First-principles data

GaV2 (#63)
functional: DFT (r2SCAN)
remark: The state that began with all its spins parallel has lost its moments, and lies 6.0 meV per spin above this order in r2SCAN, which is far less than parallel spins do in the model. So its spins don't follow the model, and none of these values can be relied on
antiferromagnetic-to-paramagnetic transition temperature: 218 K

CoMnTi2 (#225)
functional: DFT (r2SCAN)
antiferromagnetic-to-paramagnetic transition temperature: 214 K
mean-field transition temperature T_MF: 268 K
Curie-Weiss temperature θ_CW: 68 K
maximum magnon propagation speed: 59 km/s

inverse spinel In2NiS4 (#74)
functional: DFT (r2SCAN)
antiferromagnetic-to-paramagnetic transition temperature: 43 K
mean-field transition temperature T_MF: 71 K
Curie-Weiss temperature θ_CW: -160 K
total magnon bandwidth W_mag: 33 meV
maximum magnon propagation speed: 24 km/s
lowest magnon propagation speed: 4.8 km/s

AuCoY2 (#38)
functional: DFT (r2SCAN)
antiferromagnetic-to-paramagnetic transition temperature: 294 K
mean-field transition temperature T_MF: 400 K
Curie-Weiss temperature θ_CW: 308 K
total magnon bandwidth W_mag: 267 meV
maximum magnon propagation speed: 33 km/s

2H-TaS2
functional: DFT (r2SCAN)
antiferromagnetic-to-paramagnetic transition temperature: 156 K
mean-field transition temperature T_MF: 287 K
Curie-Weiss temperature θ_CW: 66 K
total magnon bandwidth W_mag: 227 meV
maximum magnon propagation speed: 32 km/s

GaV2Ta (#123)
functional: DFT (r2SCAN)
remark: The state that began with all its spins parallel has lost its moments, and lies 76 meV per spin above this order in r2SCAN, which is far less than parallel spins do in the model. So its spins don't follow the model, and none of these values can be relied on
antiferromagnetic-to-paramagnetic transition temperature: 800 K

Ti6Mn2Sr7BaO24 (#38)
functional: DFT (r2SCAN)
antiferromagnetic-to-paramagnetic transition temperature: 33 K
mean-field transition temperature T_MF: 127 K
Curie-Weiss temperature θ_CW: -142 K
total magnon bandwidth W_mag: 21 meV
lowest magnon propagation speed: 3.8 km/s

VInSn4 (P4/mcc)
functional: DFT (r2SCAN)
remark: The state that began with all its spins parallel has lost its moments, and lies 100 meV per spin above this order in r2SCAN, which is far less than parallel spins do in the model. So its spins don't follow the model, and none of these values can be relied on
antiferromagnetic-to-paramagnetic transition temperature: 740 K

Zn3Co2Hf3 (#189)
functional: DFT (r2SCAN)
antiferromagnetic-to-paramagnetic transition temperature: 262 K
Curie-Weiss temperature θ_CW: 100 K
total magnon bandwidth W_mag: 344 meV
lowest magnon propagation speed: 43 km/s

Ga9Fe2Sr (#191)
functional: DFT (r2SCAN)
antiferromagnetic-to-paramagnetic transition temperature: 154 K
mean-field transition temperature T_MF: 289 K
Curie-Weiss temperature θ_CW: -46 K
total magnon bandwidth W_mag: 265 meV
maximum magnon propagation speed: 100 km/s

Na2CuMnO4 (P2/m)
functional: DFT (r2SCAN)
antiferromagnetic-to-paramagnetic transition temperature: 71 K
Curie-Weiss temperature θ_CW: -227 K
maximum magnon propagation speed: 13 km/s

EuLi2GeS4 (#121)
functional: r2SCAN+U
antiferromagnetic-to-paramagnetic transition temperature: 4.5 K
mean-field transition temperature T_MF: 6.0 K
Curie-Weiss temperature θ_CW: -6.8 K
total magnon bandwidth W_mag: 0.47 meV
maximum magnon propagation speed: 0.27 km/s

Mn2CaO4 (#2)
functional: DFT (r2SCAN)
antiferromagnetic-to-paramagnetic transition temperature: 103 K
mean-field transition temperature T_MF: 284 K
Curie-Weiss temperature θ_CW: -339 K
total magnon bandwidth W_mag: 38 meV
maximum magnon propagation speed: 14 km/s
lowest magnon propagation speed: 2.0 km/s
observed: Mn2CaO4 (orthorhombic, Pbcm): Néel temperature 225 K

Ru3MnNb4 (#123)
functional: DFT (r2SCAN)
antiferromagnetic-to-paramagnetic transition temperature: 77 K
mean-field transition temperature T_MF: 99 K
Curie-Weiss temperature θ_CW: 53 K
total magnon bandwidth W_mag: 78 meV

PdFeHf2 (#123)
functional: DFT (r2SCAN)
antiferromagnetic-to-paramagnetic transition temperature: 380 K
maximum magnon propagation speed: 30 km/s

α-Cr2O3
functional: DFT (r2SCAN)
antiferromagnetic-to-paramagnetic transition temperature: 237 K
mean-field transition temperature T_MF: 334 K
total magnon bandwidth W_mag: 69 meV
observed: Néel temperature 308 K (from a platinum overlayer's transverse resistance, on a single crystal)

Ru2FeHf3 (#123)
functional: DFT (r2SCAN)
antiferromagnetic-to-paramagnetic transition temperature: 412 K
mean-field transition temperature T_MF: 530 K
total magnon bandwidth W_mag: 373 meV
maximum magnon propagation speed: 40 km/s
lowest magnon propagation speed: 28 km/s

ZnNiCoSc (#216)
functional: DFT (r2SCAN)
antiferromagnetic-to-paramagnetic transition temperature: 252 K
mean-field transition temperature T_MF: 351 K
maximum magnon propagation speed: 94 km/s

Zr2Co (I4/mcm)
functional: DFT (r2SCAN)
antiferromagnetic-to-paramagnetic transition temperature: 159 K
mean-field transition temperature T_MF: 223 K
Curie-Weiss temperature θ_CW: -24 K

PtIrNi2 (#123)
functional: DFT (r2SCAN)
antiferromagnetic-to-paramagnetic transition temperature: 364 K
mean-field transition temperature T_MF: 412 K
Curie-Weiss temperature θ_CW: 192 K
maximum magnon propagation speed: 53 km/s

In4IrEu (#63)
functional: r2SCAN+U
antiferromagnetic-to-paramagnetic transition temperature: 12 K
mean-field transition temperature T_MF: 23 K
Curie-Weiss temperature θ_CW: -22 K
total magnon bandwidth W_mag: 2.2 meV
maximum magnon propagation speed: 1.3 km/s

MnCaO2Cl (#12)
functional: DFT (r2SCAN)
antiferromagnetic-to-paramagnetic transition temperature: 96 K
mean-field transition temperature T_MF: 299 K
Curie-Weiss temperature θ_CW: -262 K
total magnon bandwidth W_mag: 38 meV
maximum magnon propagation speed: 14 km/s
lowest magnon propagation speed: 0.94 km/s

FeNiS4 (#14)
functional: DFT (r2SCAN)
antiferromagnetic-to-paramagnetic transition temperature: 280 K
mean-field transition temperature T_MF: 337 K
Curie-Weiss temperature θ_CW: 37 K
total magnon bandwidth W_mag: 117 meV
maximum magnon propagation speed: 39 km/s

CoCrSi (#62)
functional: DFT (r2SCAN)
antiferromagnetic-to-paramagnetic transition temperature: 706 K
lowest magnon propagation speed: 17 km/s

MnSrGe (#129)
functional: DFT (r2SCAN)
antiferromagnetic-to-paramagnetic transition temperature: 277 K
mean-field transition temperature T_MF: 731 K
total magnon bandwidth W_mag: 84 meV
maximum magnon propagation speed: 24 km/s
lowest magnon propagation speed: 13 km/s

RuFeMgP2 (#119)
functional: DFT (r2SCAN)
remark: The state that began with all its spins parallel has lost its moments, and lies 21 meV per spin above this order in r2SCAN, which is far less than parallel spins do in the model. So its spins don't follow the model, and none of these values can be relied on
antiferromagnetic-to-paramagnetic transition temperature: 152 K
mean-field transition temperature T_MF: 255 K
total magnon bandwidth W_mag: 185 meV
maximum magnon propagation speed: 110 km/s

TaMn4Zn (F-43m)
functional: DFT (r2SCAN)
antiferromagnetic-to-paramagnetic transition temperature: 137 K
mean-field transition temperature T_MF: 562 K
total magnon bandwidth W_mag: 272 meV
maximum magnon propagation speed: 62 km/s
lowest magnon propagation speed: 45 km/s

AlFe2La2 (#65)
functional: DFT (r2SCAN)
antiferromagnetic-to-paramagnetic transition temperature: 561 K
mean-field transition temperature T_MF: 1170 K
Curie-Weiss temperature θ_CW: 1100 K

Cu2YLa3O8 (#99)
functional: DFT (r2SCAN)
antiferromagnetic-to-paramagnetic transition temperature: 157 K

Nb3RuS6 (#182)
functional: DFT (r2SCAN)
antiferromagnetic-to-paramagnetic transition temperature: 23 K
mean-field transition temperature T_MF: 29 K
total magnon bandwidth W_mag: 58 meV

CoYSi (#62)
functional: DFT (r2SCAN)
antiferromagnetic-to-paramagnetic transition temperature: 196 K

Ru2CoSr3O9 (#164)
functional: DFT (r2SCAN)
antiferromagnetic-to-paramagnetic transition temperature: 322 K
mean-field transition temperature T_MF: 485 K
Curie-Weiss temperature θ_CW: 180 K
total magnon bandwidth W_mag: 163 meV
maximum magnon propagation speed: 15 km/s